Ag₄TiS₄ (space group I4̄2m)
functional: r2SCAN meta-GGA
volume: 21.7 Å³/atom

Mn₂CoAl (space group F4̄3m)
functional: DFT (PBEsol)
remark: doubtful
net spin moment: 0.50 μ_B/atom
experiment: saturation moment per atom 0.4875 μB (polycrystal, 5 K, SQUID)

Ti₃S₃Se₂Te (space group P3m1)
functional: rVV10
single-crystal elastic constant C33: 45.83 GPa
single-crystal elastic constant C44: 11.36 GPa
Voigt-Reuss-Hill Poisson ratio ν_VRH: 0.257

SrZn₂Al₂ (space group P4/mmm)
functional: optPBE-vdW
softest optical mode frequency at q = 0 (negative if unstable): 118.3 cm-1

Ag₃Al₅ (space group Pmm2)
functional: PET-MAD-S 1.6 (machine-learned potential)
formation energy per atom: -0.02 eV/atom

cadmium metastannate (CdSnO₃) (space group R3c)
functional: r2SCAN meta-GGA
remark: doubtful: two programs disagree under PBEsol
lattice contribution to the c-axis thermal conductivity at 300 K: 7.200 W/mK
mean phonon thermal conductivity κph at 300 K, excluding phonon-isotope scattering: 7.529 W/mK

MgCoNi2C (space group P4/mmm)
functional: RPA@r²SCAN
formation energy per atom: -0.06 eV/atom

Zn2LaSi2 (space group P4/mmm)
functional: DFT-LDA
formation energy per atom: -0.43 eV/atom

AgGa₂AsSe₂ (space group I4̄m2)
functional: HLE17
conduction-band effective mass: 0.08 m_0

delafossite PdCoO₂ (space group R3̄m), ε_[0001] = +1.5%, uniaxial
functional: HSE06 hybrid DFT
volume: 10.2 Å³/atom

Ba₂Zn₄Al₂SiGe (space group Amm2), ε_[001] = -2.25%, uniaxial
functional: DFT-LDA
DOS within ~0.2 eV of EF: 0.384 states/eV per atom
strain energy per atom: 2.241 meV/atom
longitudinal stress in uniaxial tension (+) or compression (−): -1.685 GPa

Ge3Si (space group P3m1), +2% biaxial strain in the (0001) plane, other dimensions held
functional: Tersoff (force field)
strain energy per atom: 10.83 meV/atom
average of the two in-plane principal stresses (tension taken as positive): 3.785 GPa

BSb (space group P42/mnm)
functional: DFT (PBEsol)
softest optical mode frequency at q = 0 (negative if unstable): 27.54 cm-1

BaSrO₄ (space group Amm2)
functional: AFQMC
cohesive energy (E_coh): 4.417 eV/atom

Ta₃Nb₂ (space group R3̄m)
functional: HSE06 hybrid DFT
volume: 18.0 Å³/atom

Ge₅Sn (space group I4̄m2)
functional: PET-OMAD-S (machine-learned potential)
direction-averaged lattice contribution to the thermal conductivity at 300 K: 17.27 W/mK
lattice thermal conductivity perpendicular to the c axis at 300 K: 19.23 W/mK
lattice contribution to the c-axis thermal conductivity at 300 K: 13.37 W/mK
mean phonon thermal conductivity κph at 300 K, excluding phonon-isotope scattering: 18.37 W/mK

AuBiO4 (space group I-4)
functional: r²SCANh
computed direct band gap: 2.128 eV

Sc₂HfN₃ (space group P3̄m1)
functional: WC
computed band gap: 0.00 eV

YVSe₄ (space group I4₁/a)
functional: rSCAN
remark: doubtful: it includes the strain energy of another functional's geometry
formation energy per atom: -1.11 eV/atom

Bi₂Te₂Se (space group P2₁/m)
functional: HSE06 hybrid DFT
computed band gap: 0.78 eV
experiment: Bi2Te2Se (R-3m): band gap 0.3 eV (n-type)

CsVOBrCl₃ (space group P1)
functional: DFT (PBEsol)
formation energy per atom: -1.64 eV/atom

AgCu5 (space group P4/mmm), -0.75% uniaxial strain along [110]
functional: EAM (force field)
volume: 12.8 Å³/atom

Ti₄C₂GeAl (space group P6̄m2)
functional: HSE06 hybrid DFT
DOS within ~0.2 eV of EF: 0.292 states/eV per atom

zinc-blende cupric oxide, ε_[110] = +2.4%, uniaxial
functional: DFT-LDA
remark: without LO-TO splitting
top zone-centre optical mode: 386 cm-1
experiment: unstrained CuO (monoclinic (tenorite), C2/c): highest zone-centre phonon 625 cm⁻¹ (powder, 300 K, Raman spectroscopy)

BaY2O4 (space group Fd-3m), +1.5% biaxial strain in the (110) plane
functional: DFT (PBEsol)
strain energy per atom: 3.821 meV/atom
average of the two in-plane principal stresses (tension taken as positive): 2.547 GPa

HfV4 (space group C2/m)
functional: r2SCAN meta-GGA
remark: doubtful: it relaxed to a cell whose proportions differ from the given one's by over 8%
Debye temperature ΘD from the average sound velocity: 279.5 K

selenium dioxide (SeO₂) (space group Fdd2)
functional: HSE06 hybrid DFT
volume: 14.4 Å³/atom
experiment: SeO2 (P42/mbc): volume 14.75 Å³/atom (286 K, diffraction)

TiSb2Rh9 (space group P-3m1)
functional: r2SCAN meta-GGA
softest optical mode frequency at q = 0 (negative if unstable): 80.01 cm-1

MnPtNi₂ (space group P4/mmm)
functional: PBEsol+DMFT
largest paramagnetic-state d-shell local moment at long times: 3.672 μ_B
instantaneous d-shell moment (maximum over sites): 3.815 μ_B

TaW (space group Cmm2)
functional: r2SCAN meta-GGA
DOS within ~0.2 eV of EF: 0.721 states/eV per atom
direction-averaged Drude plasma frequency: 6.992 eV
directionally averaged resistivity–mean free path product: 7.415 10⁻¹⁶ Ω m²

GaSb₃STe₅ (space group R3m), P = 4 GPa
functional: DFT-LDA
DOS within ~0.2 eV of EF: 0.169 states/eV per atom

Pb₇Se₆Te (space group R3m)
functional: DFT (PBEsol)
volume: 37.4 Å³/atom